Calculations on tetragonal Ti12Cu3Ni (I4/mmm, #139) (+2% strain along the [110] axis, no transverse cell relaxation) with r2SCAN meta-GGA yield a DOS near EF (about ±0.4 eV) of 1.062 states/eV per atom, an elastic strain energy of 3.520 meV per atom and an applied uniaxial stress (σ > 0 for tension) of 3.481 GPa.
Calculations on monoclinic C6N6O3 (P2_1, #4) ((001) in-plane biaxial strain of +0.75%) with r²SCANh yield a calculated electronic band gap of 3.62 eV.
With DFT (PBEsol), we obtain for orthorhombic Co5Ni3Cu2 (Amm2, #38) a volume of 10.6 Å³ per atom.
Calculations on beta-Sn (+1.2% uniaxial deformation along [001]) with PET-OMat-S (machine-learned potential) yield a volume of 28.7 Å³ per atom. In experiments on unstrained Sn (I41/amd), the volume is 27.06 Å³/atom (298 K, diffraction).
Calculations on orthorhombic MoCoPt2 (Pmm2, #25) (magnetic moments in a 90° spiral) with r2SCAN meta-GGA yield a net magnetization of 0.00 μ_B/atom.
Calculations on monoclinic Li2MgZrSeS3 (Pm, #6) with vdW-DF-cx yield a formation enthalpy of -1.61 eV atom⁻¹.
With DFT (PBEsol), we obtain for Cu2HgHfS3Se (Cm) a formation enthalpy of -0.60 eV atom⁻¹.
Calculations on rhombohedral FeNi6 (R-3m, #166) with r2SCAN meta-GGA yield a DOS near EF (about ±0.2 eV) of 1.103 states/eV per atom, a spin polarisation near the Fermi level of -74.59 % and a highest spin magnetic moment among all atomic sites of 2.839 μB.